When dimercury difluoride in I4/mmm (at p = 8 GPa) is calculated with HSE06+D3 (remark: doubtful: two programs disagree under rVV10), the calculated energy gap is 1.23 eV.

We ran DFT (PBEsol) on Al6As5Sb in P-4m2 (remark: doubtful) and found that its ε(0) is 12.1.

When VTaMoRu in P4mm is calculated with r2SCAN meta-GGA, the electrical resistivity at 300 K is 11.7 μΩ·cm.

We ran HSE06 hybrid DFT on Fr<sub>3</sub>CsPt<sub>2</sub>H<sub>4</sub> in Amm2 (under biaxial strain of +3% in the (100) plane, other dimensions fixed) and found that its calculated E<sub>g</sub>^dir is 2.030 eV.

When KNa2BP2 in I4/mmm is calculated with DFT (PBEsol), the ε(0) is 12.2.

When Hf4O in Pm-3m is calculated with HSE06 hybrid DFT, the near-Fermi-level density of states (DOS, window half-width ≈ 0.2 eV) is 0.473 states/eV per atom, the isotropic shear modulus μ (Hill approximation) is 93.59 GPa, the isotropic Young's modulus in the Voigt–Reuss–Hill (VRH) scheme is 231.1 GPa, the single-crystal elastic constant C11 is 231.6 GPa, the single-crystal elastic constant C12 is 102.1 GPa and the single-crystal elastic constant C44 is 119.8 GPa.

We ran optB86b-vdW on ordered VMo<sub>0.25</sub>W<sub>0.75</sub> in Fmmm (remark: doubtful: it includes the strain energy of another functional's geometry) and found that its mixing energy relative to VMo and VW in the Cmmm structure is 1.268 meV atom⁻¹.

When PdAg3N in Pm-3m is calculated with HSE06 hybrid DFT, the bulk modulus K is 113 GPa.

We ran HSE06 hybrid DFT on HfFeNiSi<sub>2</sub> in I-4m2 (-1.6% strain applied along the [001] axis) and found that its near-Fermi-level density of states (DOS, window half-width ≈ 0.2 eV) is 0.294 states/eV per atom, its strain energy per atom is 2.964 meV atom⁻¹ and its uniaxial stress (tension positive) is -4.687 GPa.

We ran r2SCAN meta-GGA on B2S3 in Cmc21 (+1% uniaxial strain along [100]) and found that its volume is 14.5 Å3/atom. When unstrained B2S3 (P21/c) is measured, the volume is 20.04 Å³/atom (diffraction).

We ran HSE06+D3(BJ) on ZrTiSnSe<sub>6</sub> in P3m1 and found that its volume is 22.9 Å3/atom.

When famatinite Cu<sub>3</sub>SbS<sub>4</sub> in I-42m is calculated with DFT (PBEsol), the frequency of the lowest Γ-point optical mode (negative values denote imaginary frequencies) is 75.23 cm^-1.